First-principles data

We ran GFN1-xTB (tight binding) on Ti4O5 (I4/m) (at 6 GPa) and found that its electronic density of states near the Fermi level (within about 0.2 eV) is 1.763 states/eV per atom.
When cubic NaTl (Fd-3m, #227) is calculated with PBEsol, the electronic density of states near the Fermi level (within about 0.2 eV) is 0.405 states/eV per atom and the average Fermi velocity is 6.659 10⁵ m/s.
When rhombohedral TiPS3 (R-3, #148) (in the unit cell of TiPSe3) is calculated with PBE+D3(BJ), the electronic density of states near the Fermi level (within about 0.2 eV) is 0.509 states/eV per atom, the spin polarization near EF is 13.96 % and the maximum atom-resolved spin moment is 0.647 μB.
When orthorhombic Ni2GaAs (Pmc21, #26) is calculated with vdW-DF-cx, the electronic density of states near the Fermi level (within about 0.2 eV) is 0.377 states/eV per atom.
We ran PBE on HfW2N3 (P-3m1) and found that its electronic density of states near the Fermi level (within about 0.2 eV) is 0.413 states/eV per atom.
We ran GFN1-xTB (tight binding) on trigonal NbS2 (P-3m1, #164) (pressurized to 8 GPa) and found that its electronic density of states near the Fermi level (within about 0.2 eV) is 0.992 states/eV per atom, its average Fermi velocity is 2.502 10⁵ m/s and its ΔH relative to the trigonal prismatic 2H polytype is -28.69 meV atom⁻¹.
When orthorhombic Na3Sb (Pmm2, #25) (uniaxial [010] strain of +0.8%) is calculated with SCAN (remark: doubtful), the electronic density of states near the Fermi level (within about 0.2 eV) is 0.215 states/eV per atom and the average Fermi velocity is 7.056 10⁵ m/s.
When trigonal Ag2NiAl (P3m1, #156) (pressurized to 2.5 GPa) is calculated with BLYP, the electronic density of states near the Fermi level (within about 0.2 eV) is 0.486 states/eV per atom.
When orthorhombic TaWMo2P4 (Pmm2, #25) is calculated with PBE, the electronic density of states near the Fermi level (within about 0.2 eV) is 0.447 states/eV per atom.
We ran r2SCAN on orthorhombic ordered PdSn0.5Ge0.5 (Pmn21, #31) (uniaxial [100] strain of -3%) and found that its electronic density of states near the Fermi level (within about 0.2 eV) is 0.233 states/eV per atom and its uniaxial stress (tension positive) is -1.533 GPa.
We ran LDA on Al (pressurized to 9 GPa) and found that its electronic density of states near the Fermi level (within about 0.2 eV) is 0.358 states/eV per atom and its average Fermi velocity is 14.73 10⁵ m/s.
We ran PBEsol+SOC on orthorhombic Hg4S2SeTe (Pmmm, #47) and found that its electronic density of states near the Fermi level (within about 0.2 eV) is 0.449 states/eV per atom.
We ran SCAN on cubic MnCo3 (Pm-3m, #221) (in the unit cell of TiCo3) and found that its electronic density of states near the Fermi level (within about 0.2 eV) is 0.502 states/eV per atom, its average Fermi velocity is 4.442 10⁵ m/s, its spin polarization near EF is -40.85 % and its maximum atom-resolved spin moment is 3.641 μB. As measured, unstrained Co0.75Mn0.25 (alloy, Fm-3m) has an ordered moment of 0.6 μB (for Co, average moment).
When CsCl-type LaHg (Pm-3m) is calculated with PBE, the electronic density of states near the Fermi level (within about 0.2 eV) is 1.472 states/eV per atom and the average Fermi velocity is 3.134 10⁵ m/s.
We ran vdW-DF-cx on trigonal ScGe2GaTe5 (P3m1, #156) and found that its electronic density of states near the Fermi level (within about 0.2 eV) is 0.347 states/eV per atom.
We ran r2SCAN on tetragonal CaBi2Pb (P4/mmm, #123) and found that its electronic density of states near the Fermi level (within about 0.2 eV) is 0.522 states/eV per atom and its average Fermi velocity is 7.362 10⁵ m/s.
We ran BLYP on W and found that its electronic density of states near the Fermi level (within about 0.2 eV) is 0.497 states/eV per atom and its average Fermi velocity is 7.933 10⁵ m/s.
When hexagonal Ta2VP3 (P-6, #174) is calculated with LDA, the electronic density of states near the Fermi level (within about 0.2 eV) is 0.490 states/eV per atom.
We ran PBE on cubic perovskite SrRuO3 (pressurized to 5 GPa) (remark: doubtful) and found that its electronic density of states near the Fermi level (within about 0.2 eV) is 0.540 states/eV per atom and its spin polarization near EF is 4.39 %.
When TaRhCo2 (P4/mmm) is calculated with r2SCAN+rVV10, the electronic density of states near the Fermi level (within about 0.2 eV) is 0.656 states/eV per atom and the average Fermi velocity is 3.495 10⁵ m/s.
We ran PBEsol on tetragonal Ge5Sn (I-4m2, #119) and found that its electronic density of states near the Fermi level (within about 0.2 eV) is 0.068 states/eV per atom.
When monoclinic HfTi2TaN4 (P2/m, #10) is calculated with PBE, the electronic density of states near the Fermi level (within about 0.2 eV) is 0.433 states/eV per atom.
We ran PBEsol on Ta2Nb2CN3 (I4/mmm) (at 5 GPa) and found that its electronic density of states near the Fermi level (within about 0.2 eV) is 0.438 states/eV per atom.
When hexagonal FeSi (P63/mmc, #194) (wurtzite starting geometry) is calculated with TPSS, the electronic density of states near the Fermi level (within about 0.2 eV) is 0.886 states/eV per atom, the average Fermi velocity is 3.392 10⁵ m/s, the spin polarization near EF is -53.05 % and the maximum atom-resolved spin moment is 1.720 μB.